Simulation summary

Task: estimate the HSE result for neutral As(Ni) in Mg2Ni3As (R-3m, #166) (24-atom simulation cell).
Answer: density of states within about 0.4 eV of the Fermi level 0.319 states/eV per atom

Q: What does HSE12 give for A15 Nb3In?
A: The density of states within about 0.4 eV of the Fermi level is 0.977 states/eV per atom.

Q: What does r²SCAN give for Cr substituting for Pd in L12 PdCu3 (Pm-3m) (1 in 8)?
A: The density of states within about 0.4 eV of the Fermi level is 0.361 states/eV per atom, the spin polarisation near the Fermi level is 5.56 %, the net spin moment of the cell is 4.629 μB and the largest spin moment on one atom is 3.632 μB.

Q: What does vdW-DF3-opt1 give for Ca5In2 (C2/c)?
A: The density of states within about 0.4 eV of the Fermi level is 0.704 states/eV per atom.

Q: What does r²SCAN-L give for VWC2 (Imm2)?
A: The density of states within about 0.4 eV of the Fermi level is 0.673 states/eV per atom.

Task: estimate the optB88-vdW result for Sb(Sn) in Ni10Sn3 (P63/m, #176) (1-in-6 replacement).
Answer: density of states within about 0.4 eV of the Fermi level 1.129 states/eV per atom

Q: What does r²SCAN give for Zr(Ti) in Hf3TiAs4 (P3m1, #156) (1-in-4 replacement)?
A: The density of states within about 0.4 eV of the Fermi level is 0.356 states/eV per atom.

Task: estimate the HSE result for a neutral Mn-on-Rh antisite (next to 6 Ga and 2 Mn) in MnRh3Ga2 (P-3m1) (36-atom cell).
Answer: density of states within about 0.4 eV of the Fermi level 0.168 states/eV per atom, spin polarisation near the Fermi level 3.78 %, net spin moment of the cell 32.14 μB and largest spin moment on one atom 4.217 μB

Task: estimate the v2-sregTM result for Pt substituting for Au in Sc4AuCu2Ga (R-3m) (1 in 4).
Answer: density of states within about 0.4 eV of the Fermi level 0.726 states/eV per atom

Q: What does rev-vdW-DF2 give for Lu(Pd) in delta-Pd2Al3 (P-3m1, #164) (1-in-12 replacement)?
A: The density of states within about 0.4 eV of the Fermi level is 0.249 states/eV per atom.

Q: What does r²SCAN+D3(BJ)-ATM give for Y2TiPt3Al4 (P-4m2, #115)?
A: The density of states within about 0.4 eV of the Fermi level is 0.637 states/eV per atom.

Q: What does HSE12s give for B(P) (site 2 of 2) in Ta5As2P3 (P-6m2, #187) (1-in-9 replacement)?
A: The density of states within about 0.4 eV of the Fermi level is 0.277 states/eV per atom.

Q: What does vdW-DF2 give for LiTl2TiCl6 (R-3)?
A: The density of states within about 0.4 eV of the Fermi level is 0.403 states/eV per atom, the spin polarisation near the Fermi level is 99.40 % and the largest spin moment on one atom is 0.954 μB.

Task: estimate the GGA-PBEsol result for Co2Al5 (P63/mmc, #194).
Answer: density of states within about 0.4 eV of the Fermi level 0.284 states/eV per atom

Task: estimate the GGA-PBEsol result for neutral V(Zn) in YRuZn2 (I4/mmm, #139) (32-atom simulation cell).
Answer: density of states within about 0.4 eV of the Fermi level 0.389 states/eV per atom

Q: What does HISS give for WMo5Ir4Pt2 (Pmm2, #25)?
A: The density of states within about 0.4 eV of the Fermi level is 0.472 states/eV per atom.

Task: estimate the HISS result for neutral V(In) in Sr5Ag2In (Fmmm, #69) (32-atom simulation cell).
Answer: density of states within about 0.4 eV of the Fermi level 0.627 states/eV per atom

Q: What does GGA-PBEsol give for Br(Te) (next to 3 Hf) in a sheet of Hf2TiSe2Te4 (1-in-12 replacement) (remark: doubtful)?
A: The density of states within about 0.4 eV of the Fermi level is 0.339 states/eV per atom.

Task: estimate the MS-B86bl result for Hf5IrGa2 (Fmmm, #69).
Answer: density of states within about 0.4 eV of the Fermi level 1.000 states/eV per atom

Task: estimate the r²SCAN+SOC result for Ta4W5Mo (P4/mmm, #123).
Answer: density of states within about 0.4 eV of the Fermi level 0.587 states/eV per atom

Task: estimate the r²SCAN result for a neutral C interstitial in V5Al2C3 (R-3m) (40-atom cell).
Answer: density of states within about 0.4 eV of the Fermi level 0.511 states/eV per atom

Task: estimate the SCAN+rVV10 result for neutral V(Ni) in Ca2MgNi2 (P4/mbm, #127) (30-atom simulation cell).
Answer: density of states within about 0.4 eV of the Fermi level 0.619 states/eV per atom

Q: What does optB88-vdW give for HfPd3Ga2 (P-3m1)?
A: The density of states within about 0.4 eV of the Fermi level is 0.467 states/eV per atom.

Q: What does r²SCAN give for neutral V(Sn) in Sr3Au2Sn2 (C2/m, #12) (28-atom simulation cell)?
A: The density of states within about 0.4 eV of the Fermi level is 0.472 states/eV per atom.

Task: estimate the LDA result for Nb substituting for Ti in TiMoSi (P31m) (1 in 9).
Answer: density of states within about 0.4 eV of the Fermi level 0.820 states/eV per atom

Q: What does mBEEF give for SrAg5Al7 (Imm2, #44)?
A: The density of states within about 0.4 eV of the Fermi level is 0.240 states/eV per atom.

Q: What does GGA-PBEsol give for Zr(Ti) (site 2 of 2) in Ti2MoAl5 (P4/mmm, #123) (1-in-8 replacement)?
A: The density of states within about 0.4 eV of the Fermi level is 0.715 states/eV per atom.

Q: What does GGA-PBEsol give for Ta2Ni3Zn (P63/mmc, #194)?
A: The density of states within about 0.4 eV of the Fermi level is 1.055 states/eV per atom, the shear modulus (Hill average) is 105.7 GPa, the Young's modulus (Hill average) is 274.0 GPa, the elastic constant C11 is 381.9 GPa, the elastic constant C12 is 136.9 GPa and the elastic constant C13 is 141.2 GPa.

Q: What does GGA-PBEsol give for ZnV2O4 (I41/amd) (remark: not the ground state)?
A: The density of states within about 0.4 eV of the Fermi level is 0.651 states/eV per atom, the spin polarisation near the Fermi level is 71.71 % and the largest spin moment on one atom is 1.396 μB.
Experiment gives it an ordered moment of 0.65 μB (for V, 1.8 K, neutron powder diffraction).

Q: What does r²SCAN give for Nb(Ta) (site 1 of 2) in Ta4AlB10 (P6/mmm, #191) (Nb doping level: 8.33%)?
A: The density of states within about 0.4 eV of the Fermi level is 0.241 states/eV per atom.

Q: What does r²SCAN give for Nb(Sc) (12-fold site) in Sc3Zn9Al2 (C2/m, #12) (1-in-6 replacement)?
A: The density of states within about 0.4 eV of the Fermi level is 0.423 states/eV per atom.

Q: What does BEEF-vdW give for fluorite-type PtSn2?
A: The density of states within about 0.4 eV of the Fermi level is 0.391 states/eV per atom.